Calculated properties

[PET-OMat-S (machine-learned potential)] AlGa3P3As (R3m, No. 160): lowest optical phonon frequency at Γ (imaginary shown as negative) = 61.47 cm-1, average lattice thermal conductivity at room temperature = 42.39 W/mK, κph(300 K) perpendicular to the c axis = 46.39 W/mK, c-axis lattice thermal conductivity at room temperature = 34.38 W/mK, mean κ_lat of the monoisotopic crystal at room temperature = 43.91 W/mK
[WC] Cu4SrP2 (R-3m, No. 166): theoretical E_gap = 0.0 eV
[GW (G0W0 from PBE)] In2O3 (Pbcn), -0.75% uniaxial strain along [010]: theoretical lowest direct bandgap = 1.915 eV [experiment: unstrained In2O3 (cubic, Ia-3): band gap = 2.8 eV (direct)]
[LDA] TiPd2 (I4/mmm), +2% uniaxial strain along [100] (remark: without LO-TO splitting): maximum zone-center phonon frequency (no LO-TO splitting) = 220 cm-1
[evGW0@r2SCAN] aluminum niobate (P2/c, No. 13), -2% biaxial strain in the (100) plane: theoretical lowest direct bandgap = 5.396 eV
[r²SCAN] Zn3Hg2S2Se3 (R3m, No. 160): formation energy from the elements = -0.6 eV atom⁻¹
[PET-MAD-S 1.6 (machine-learned potential)] AuCaAs (P-6m2, No. 187), +1.5% uniaxial strain along [1-100] (remark: without LO-TO splitting): maximum zone-center phonon frequency (no LO-TO splitting) = 160 cm-1
[vdW-DF3-opt2] Sn2Ta (I4/mcm, No. 140): formation energy from the elements = 0.0 eV atom⁻¹
[PBEsol] AuPdTi (I4mm, No. 107), -1.5% biaxial strain in the (110) plane: theoretical E_gap = 0.0 eV
[r²SCAN] AuCa2 (Cmce, No. 64), +1% uniaxial strain along [100]: electronic DOS in a window of about ±0.2 eV centered on the Fermi energy = 0.743 states/eV per atom
[PBEsol] SrPdAu4 (F-43m): theoretical E_gap = 0.0 eV
[PBEsol] InZnAsSe (R3m, No. 160), +0.5% biaxial strain in the (0001) plane: volume = 26 Å3/atom
[MS1] Co5Zr (F-43m, No. 216): electronic DOS in a window of about ±0.4 eV centered on the Fermi energy = 0.801 states/eV per atom, electron spin polarization in an energy window around EF = -50.24 %, largest atomic spin magnetic moment = 1.896 μ_B
[r2SCAN+rVV10] ZnAu6Mo (P4/mmm, No. 123): electronic DOS in a window of about ±0.2 eV centered on the Fermi energy = 0.390 states/eV per atom, electron spin polarization in an energy window around EF = -32.85 %, largest atomic spin magnetic moment = 2.862 μ_B
[r²SCAN] Cu2Ta2Si2AsP (P4mm, No. 99), on the lattice of Zr2Cu2Si2AsP: average nearest-neighbour interatomic distance = 2.553 Å, d_avg (Ta site to first-shell neighbours) = 2.812 Å
[PET-OMat-S (machine-learned potential)] orthorhombic tridymite (silica) (C2221, No. 20), +0.5% biaxial strain in the (001) plane: volume = 16 Å3/atom [experiment: unstrained SiO2 (C2221): volume = 15.08 Å³/atom (diffraction)]
[MACE-MPA-0 (machine-learned potential)] Ti4Se5 (I4/m, No. 87) (remark: without LO-TO splitting): maximum zone-center phonon frequency (no LO-TO splitting) = 190 cm-1
[PBEsol] SnGe2SiSe8 (P-4): Debye temperature derived from elastic moduli = 167.2 K
[WC] AgYS2 (P-3m1, No. 164): electron band mass = 0.55 m0
[PBEsol] KBr2 (C2/m, No. 12): lowest optical phonon frequency at Γ (imaginary shown as negative) = 28.49 cm-1
[SCAN+rVV10] hexagonal NiCoP: theoretical E_gap = 0.0 eV
[PBEsol+U] Fe2GdSi2 (I4/mmm, No. 139): net spin moment = 0.0 μ_B/atom
[r²SCAN] SnCoMg2 (P63/mmc, No. 194), +1% uniaxial strain along [11-20]: lowest optical phonon frequency at Γ (imaginary shown as negative) = 82.09 cm-1
[MS-B86bl] AlCuSeS (Cm, No. 8): formation energy from the elements = -0.5 eV atom⁻¹
[PBEsol] VSr3AsO8 (R3m, No. 160): volume = 14 Å3/atom
[MACE-MPA-0 (machine-learned potential)] RhSb (P63/mmc, No. 194) (remark: without LO-TO splitting): maximum zone-center phonon frequency (no LO-TO splitting) = 182 cm-1
[rev-vdW-DF2] rock-salt barium oxide (Fm-3m, No. 225), +2.4% uniaxial strain along [001], other dimensions held: strain energy per atom = 4.925 meV per atom, tension-positive uniaxial stress = 2.821 GPa
[PBEsol] MgCdZn2Te4 (Cm): formation energy from the elements = -0.5 eV atom⁻¹
[r²SCAN] Al2PtMo (P4/mmm, No. 123), -3% biaxial strain in the (001) plane, other dimensions held: theoretical E_gap = 0.0 eV
[PET-MAD-S 1.6 (machine-learned potential)] TaTiN (P-3m1) (remark: without LO-TO splitting): maximum zone-center phonon frequency (no LO-TO splitting) = 572 cm-1
[HSE06] bismuth oxyselenide (I4/mmm, No. 139), -1.5% biaxial strain in the (110) plane: theoretical lowest direct bandgap = 2.180 eV, strain energy per atom = 5.161 meV per atom, average in-plane normal stress (+ tensile, − compressive) = -2.879 GPa
[HISS] TiWCoCu (Pmmm), -1% uniaxial strain along [001] (remark: without LO-TO splitting): maximum zone-center phonon frequency (no LO-TO splitting) = 357 cm-1